We ran AM05 on davemaoite (CaSiO<sub>3</sub>) (Pm-3m, No. 221) (biaxially strained by -2.25% in the (001) plane) and found that its V/N is 8.9 Å3/atom. When unstrained CaSiO3 (P-1) is measured, the volume is 13.36 Å³/atom (diffraction).
We ran r2SCAN meta-GGA on Al<sub>3</sub>Rh<sub>2</sub> (P-3m1, No. 164) and found that its V/N is 15.3 Å3/atom.
We ran PET-OMat-S (machine-learned potential) on Pt<sub>3</sub>Te<sub>2</sub> (R32, No. 155) (biaxially strained by -0.75% in the (11-20) plane) and found that its V/N is 21.6 Å3/atom.
When CuNiRu (Imm2, No. 44) is calculated with DFT-LDA, the V/N is 11.5 Å3/atom.
We ran r2SCAN+D3(BJ) on C<sub>18</sub>H<sub>10</sub>Cl<sub>2</sub>N<sub>2</sub>O<sub>4</sub> (P2<sub>1</sub>/c, No. 14) (under 1.5 GPa) and found that its V/N is 9.2 Å3/atom. In experiments on C18H10Cl2N2O4 (P21/c) at ambient pressure, the volume is 10.73 Å³/atom (305 K, diffraction).
When In<sub>2</sub>CuAg<sub>2</sub>Pt (P3m1, No. 156) is calculated with DFT (PBEsol), the V/N is 16.9 Å3/atom.
When Cr<sub>2</sub>Ti (Fd-3m, No. 227) (under 4 GPa) is calculated with DFT (PBEsol), the V/N is 12.7 Å3/atom. When Cr2Ti (P63/mmc) at ambient pressure is measured, the volume is 14.05 Å³/atom (diffraction).
We ran vdW-DF-cx on Tl<sub>2</sub>ScYSe<sub>4</sub> (P2/m, No. 10) and found that its V/N is 27.2 Å3/atom.